GGA-PBEsol predicts that tetragonal MoCu<sub>4</sub> [I4/m, no. 87] (in the MoNi<sub>4</sub> lattice) has a resistivity from phonons at 300 K (in the basal plane) of 47.08 μΩ cm, a resistivity from phonons at 300 K (along c) of 35.33 μΩ cm, an electron-phonon coupling constant λ of 0.427 and an electrons' mean free path at 300 K of 2.791 nm.
SevenNet-l3i5+D3(BJ) (machine-learned potential) predicts that orthorhombic BeZnBr<sub>4</sub> [I222, no. 23] has a formation energy of -1.11 eV/atom.
r2SCAN meta-GGA predicts that monoclinic CuAlSeS [Cm, no. 8] has a mean distance from Se to its 4 nearest neighbours of 2.407 Å and a mean distance from S to its 4 nearest neighbours of 2.315 Å.
r2SCAN meta-GGA predicts that monoclinic Ba<sub>2</sub>V<sub>3</sub>O<sub>9</sub> [P2<sub>1</sub>, no. 4] has a largest spin moment on one atom of 0.769 μB.
DD-PBE0 predicts that monoclinic GaAlS<sub>2</sub>Se [Cm, no. 8] (uniaxial strain ∥ [010]: +1.2%) has a calculated band gap of 3.08 eV.
GGA-PBEsol predicts that BaTiO3 [R-3] (remark: without LO-TO splitting) has a highest zone-center phonon of 681 cm-1. In the lab, BaTiO3 (P4mm) shows a highest zone-centre phonon of 519 cm⁻¹ (polycrystal, Raman).
GGA-PBEsol predicts that orthorhombic Al<sub>2</sub>NP [Pmn2<sub>1</sub>, no. 31] (under biaxial strain of +1.5% in the (001) plane) has a volume of 14.9 Å³/atom.
HSE06 hybrid DFT predicts that D022 TiAl3 [I4/mmm] (remark: without LO-TO splitting) has a highest zone-center phonon of 359 cm-1.
SOGGA11 gives TiRhAs [F-43m] a volume of 17.1 Å³/atom. Measurements on TiRhAs (Pnma) find a volume of 14.88 Å³/atom (diffraction).
HSE06 hybrid DFT predicts that monoclinic TaNb<sub>3</sub>N<sub>4</sub>O<sub>4</sub> [Cm, no. 8] has a formation energy of -1.85 eV/atom.
GGA-PBEsol gives rhombohedral CsAuF<sub>6</sub> [R-3m, no. 166] (under biaxial strain of -1% in the (0001) plane) a calculated smallest direct gap of 2.387 eV.
DD-r2SCANH predicts that rhombohedral InGa<sub>4</sub>P<sub>2</sub>As<sub>3</sub> [R3m, no. 160] (pressure: 2 GPa) has a calculated band gap of 1.64 eV.
DD-PBE0 predicts that trigonal Ca<sub>3</sub>Se<sub>2</sub>Te [P-3m1, no. 164] (pressure: 1 GPa) has a calculated band gap of 2.40 eV.
PBEsol on HSE06 bands + spin-orbit coupling gives chalcopyrite AgGaS2 [I-42d] an electron mobility at 300 K (mean over directions) of 462.4 cm²/(V s), an electron mobility at 300 K (in the basal plane) of 460.9 cm²/(V s), an electron mobility at 300 K (along c) of 465.5 cm²/(V s), a hole mobility at 300 K (mean over directions) of 33.67 cm²/(V s), a hole mobility at 300 K (in the basal plane) of 26.95 cm²/(V s) and a hole mobility at 300 K (along c) of 47.11 cm²/(V s).
r2SCAN-L gives Rb2InScS4 [P-3m1] a volume of 24.6 Å³/atom.
PET-MAD-S 1.6 (machine-learned potential) predicts that CaCu2Si [P63/mmc] has a formation energy of -0.35 eV/atom.
SevenNet-0 (machine-learned potential) gives hexagonal ScNiGe [P-62m, no. 189] a bulk modulus of 131 GPa.
GGA-PBEsol predicts that Mg2NiAu [Fm-3m] has a formation energy of -0.34 eV/atom.
GGA-PBEsol predicts that tetragonal RhPt<sub>3</sub>Zn<sub>4</sub> [P4/mmm, no. 123] (remark: without LO-TO splitting) has a highest zone-center phonon of 236 cm-1.
MACE-MPA-0 (machine-learned potential) predicts that ScIrPdIn [I-4m2] has a lowest optical phonon at the zone centre (negative if imaginary) of 89.26 cm⁻¹.
HSE06 hybrid DFT gives orthorhombic BaCaZnBi<sub>2</sub> [Cmc2<sub>1</sub>, no. 36] (under biaxial strain of +1% in the (001) plane) a calculated smallest direct gap of 0.489 eV.
CAM-B3LYP predicts that tetragonal Ba<sub>2</sub>ScAgO<sub>4</sub> [P4/mmm, no. 123] has a calculated smallest direct gap of 6.415 eV.
GGA-PBEsol predicts that rhombohedral Pb<sub>2</sub>CGe [R3m, no. 160] has a density of states within about 0.2 eV of the Fermi level of 0.231 states/eV per atom, a shear modulus (Hill average) of 21.49 GPa, a Young's modulus (Hill average) of 57.15 GPa, an elastic constant C11 of 83.58 GPa, an elastic constant C12 of 39.09 GPa and an elastic constant C13 of 40.59 GPa.
HSE06 hybrid DFT predicts that monoclinic Mg<sub>2</sub>Ge<sub>2</sub>PBi<sub>3</sub> [C2, no. 5] (+6.75% shear deformation between [001] and [010]) has a calculated smallest direct gap of 0.258 eV.
r2SCAN+D3(BJ) predicts that rhombohedral GaS [R-3m, no. 166] (+2.25% shear deformation between [1-100] and [0001]) has an energy relative to the unstrained cell of 0.419 meV/atom and a shear stress of 0.229 GPa.
r2SCAN meta-GGA gives monoclinic Ba<sub>2</sub>Ca<sub>2</sub>Ag<sub>4</sub>AsP<sub>3</sub> [Cm, no. 8] a calculated band gap of 0.29 eV.
LDA+SOC predicts that MgCd3Te4 [Pmm2] has a calculated band gap of 0.50 eV.
PET-MAD-S 1.6 (machine-learned potential) predicts that orthorhombic MgCd<sub>3</sub>SeTe<sub>3</sub> [Pmm2, no. 25] has a formation energy of -0.77 eV/atom.
r2SCAN meta-GGA gives rhombohedral Ga<sub>5</sub>N<sub>4</sub>P [R3m, no. 160] a density of states within about 0.2 eV of the Fermi level of 0.043 states/eV per atom.
r2SCAN meta-GGA gives cubic CaScZn<sub>4</sub> [F-43m, no. 216] a resistivity at 300 K of 17.9 μΩ cm.
r2SCAN meta-GGA predicts that monoclinic MgHg<sub>2</sub>Be<sub>2</sub>ZnS<sub>6</sub> [Cm, no. 8] has a volume of 20.0 Å³/atom.
GGA-PBEsol gives Cu2CdGeTe4 [I-42m] (-0.8% uniaxial strain along [001]) a volume of 27.9 Å³/atom.